Calculations on monoclinic ordered Sn₀.₃₇₅Si₀.₆₂₅ (space group Pm, monoclinic) with LDA (remark: doubtful: it includes the strain energy of another functional's geometry) yield an E_f of 0.1 eV atom⁻¹. With PBEsol, we obtain for rhombohedral ordered Ga₀.₇₅Al₀.₂₅As (space group R3m, rhombohedral) (+4.5% uniaxial strain along [1-100]) (remark: doubtful: the gap is so narrow that the bands may be inverted) an orientationally averaged effective hole mass (harmonic average) of 0.059 mₑ. Calculations on wurtzite zinc(II) selenide with PBEsol yield a volume per atom of 22 Å³/atom. Experiment gives ZnSe (P63mc) a volume of 22.39 Å³/atom (diffraction). With r2SCAN, we obtain for a free-standing 2D crystal of BiAs₃Se₃Te₃ (remark: doubtful) an electron effective mass m* of 0.13 mₑ. Calculations on rhombohedral lanthanum neodymium hydride (LaNdH₆) (space group R3̄m, rhombohedral) with LDA yield an E_f of -0.7 eV atom⁻¹. With LAK, we obtain for trigonal ordered Cd₀.₅Hg₀.₅BeS₂ (space group P3m1, trigonal) (remark: doubtful: it includes the strain energy of another functional's geometry) an E_f of -0.7 eV atom⁻¹. With SCC-DFTB (tight binding), we obtain for C (space group Ia-3) (-1.2% biaxial strain in the (110) plane) an orientationally averaged effective hole mass (harmonic average) of 0.628 mₑ. In the lab, unstrained C (diamond, Fd-3m) shows a hole mass of 0.75 m_e (Hall effective mass). Calculations on monoclinic intermetallic Ni₂Cu₃ (space group C2/m, monoclinic) (-1% biaxial strain in the (001) plane) with PBE yield a volume per atom of 11 Å³/atom.